orthorhombic TiCu3Al8 (space group C222), at 3 GPa by PET-MAD-S 1.6 (machine-learned potential) -> volume 15.1 Å³ per atom
CsCd4Bi3 (space group P4/mmm), +1.2% uniaxial strain along [110] by r2SCAN meta-GGA -> volume 34.4 Å³ per atom
orthorhombic W3MoO12 (space group Pmmm), -0.8% biaxial strain in the (010) plane by PET-MAD-S 1.6 (machine-learned potential) -> volume 13.5 Å³ per atom
monoclinic MgTiVO4 (space group Cm) by MACE-MPA-0 (machine-learned potential) (remark: not the ground state) -> volume 10.8 Å³ per atom
monoclinic ZrTeS4 (space group P2/m) by r²SCAN+D3(BJ) -> volume 23.7 Å³ per atom
trigonal Ga2In4P5As (space group P3m1) by GFN1-xTB (tight binding) -> volume 25.0 Å³ per atom
rhombohedral Na4Co3IrTe8 (space group R-3m) by r2SCAN meta-GGA -> volume 28.4 Å³ per atom
PdNi2Cu2In (space group P3m1) by SevenNet-l3i5 (machine-learned potential) -> volume 13.6 Å³ per atom
trigonal Rh2Ga2Sn (space group P-3m1) by HSE12 -> volume 16.7 Å³ per atom
monoclinic Zn3Se2S (space group Pm) by r2SCAN meta-GGA -> volume 21.6 Å³ per atom
Ti3NiS6 (space group R-3), +3% uniaxial strain along [1-100] by DFT (PBEsol) -> volume 16.3 Å³ per atom; vs expt.: unstrained Ti3NiS6 (R-3): volume = 16.95 Å³/atom (diffraction)
trigonal In4Ga2P3As3 (space group P3m1) by HSE06 hybrid DFT -> volume 25.2 Å³ per atom
triclinic BaAg2GeSSe3 (space group P1) by SevenNet-l3i5+D3(BJ) (machine-learned potential) -> volume 25.2 Å³ per atom
hexagonal cesium manganese bromide (CsMnBr3) (space group P63/mmc), +2% biaxial strain in the (0001) plane by r2SCAN meta-GGA (remark: not the ground state) -> volume 34.6 Å³ per atom; vs expt.: unstrained CsMnBr3 (P63/mmc): volume = 32.76 Å³/atom (diffraction)
BaAuZn2Si (space group I4mm) by MACE-MPA-0 (machine-learned potential) -> volume 22.0 Å³ per atom
monoclinic ThZrTiO6 (space group Cm), -0.8% uniaxial strain along [100] by MACE-MPA-0 (machine-learned potential) -> volume 14.2 Å³ per atom
orthorhombic Mo2NiPt (space group Pmm2) by r²SCAN+SOC -> volume 14.1 Å³ per atom
monoclinic Li2AgAsSeS3 (space group Cm) by DFT (PBEsol) -> volume 21.2 Å³ per atom
La4FeCuCo2Ge8 (space group Cm) by r2SCAN meta-GGA -> volume 19.5 Å³ per atom
C4H6N2O4 (space group P-1), at 1 GPa by r²SCAN+D3(BJ)-ATM -> volume 8.3 Å³ per atom; vs expt.: C4H6N2O4 (P-1) at ambient pressure: volume = 9.08 Å³/atom (150 K, diffraction)
tetragonal HfRhPtZn (space group I-4m2) by PET-OMat-S (machine-learned potential) -> volume 15.9 Å³ per atom
tetragonal In2Ga3As4Sb (space group I-4m2), -1% uniaxial strain along [100] by DFT (PBEsol) -> volume 25.8 Å³ per atom
MgSiO3 (space group P21/c), +2% biaxial strain in the (100) plane by r2SCAN meta-GGA -> volume 10.8 Å³ per atom; vs expt.: unstrained MgSiO3 (Pbca): volume = 10.40 Å³/atom (diffraction)
W2FeB2 (space group P4/mbm), +0.5% uniaxial strain along [001] by DFT (PBEsol) -> volume 10.3 Å³ per atom
Na2CO3 (space group P63/mmc), -1.5% biaxial strain in the (0001) plane by BEEF-vdW -> volume 12.5 Å³ per atom; vs expt.: unstrained Na2CO3 (C2/m): volume = 11.39 Å³/atom (110 K, diffraction)
Zr2Nb2Ge3 (space group C2/m), +1.5% biaxial strain in the (001) plane by HSE06 hybrid DFT -> volume 18.7 Å³ per atom
tetragonal barium copper sulfur fluoride (BaCuSF) (space group P4/nmm) by r²SCAN+D3(BJ) -> volume 18.6 Å³ per atom
rhombohedral Sc3Hf2N4 (space group R-3m) by r²SCAN+SOC -> volume 12.9 Å³ per atom
tetragonal Ti2Ru2CoCuAl2 (space group P-4m2), P-4m2 order with 33% unlike pairs by DFT (PBEsol) -> volume 13.2 Å³ per atom
monoclinic GaAl2P3 (space group Cc) by HSE06 hybrid DFT -> volume 20.4 Å³ per atom
tetragonal Pt5CdSi (space group P4/mmm) by PET-OMat-S (machine-learned potential) -> volume 16.3 Å³ per atom
HP1-silicon disulfide (space group P21/c), -3.6% uniaxial strain along [001] by HSE06+D3 -> volume 23.6 Å³ per atom; vs expt.: unstrained SiS2 (I-42d): volume = 21.34 Å³/atom (diffraction)